Computed values

crystal; symmetry; functional; atomic volume [Å^3/atom]; measured
CuZn2AlS4; I-42m; r²SCANh; 19.0; -
ordered In0.125Al0.875N; Cm; r²SCAN; 11.0; -
C4MoTa4; I4/m; r²SCAN; 11.9; -
Ba(BrO3)2; Fdd2; r²SCAN; 18.1; Ba(BrO3)2 (C2/c): volume = 17.99 Å³/atom (diffraction)
Sc2MgSi2; P4/mbm; r²SCAN; 18.6; -
zinc-blende manganese mononitride; -; GGA-PBEsol; 9.3; -
Ge2Se3; P-3m1; rev-vdW-DF2; 22.3; -
O16Sr2Zr7; R-3; PBE0; 12.7; -
S2Sc3Se2; R-3m; r²SCAN; 21.8; -
AgLaO2; R-3m; r²SCAN; 19.4; -
NbW4; C2/m; r²SCAN; 16.2; -
InAlAs2; R3m; HSE; 25.6; -